Na2Y2B2TeO10 (P21/c): theory against experiment

Volume
- calculated, r²SCAN: 12.06 Å³/atom
- calculated, r2SCAN+rVV10: 11.93 Å³/atom
- expt.: 12.00 Å³/atom (293 K, diffraction)

Density
- calculated, r²SCAN: 4.32 g/cm³
- calculated, r2SCAN+rVV10: 4.36 g/cm³
- expt.: 4.339 g/cm³ (calculated from X-ray cell, X-ray diffraction)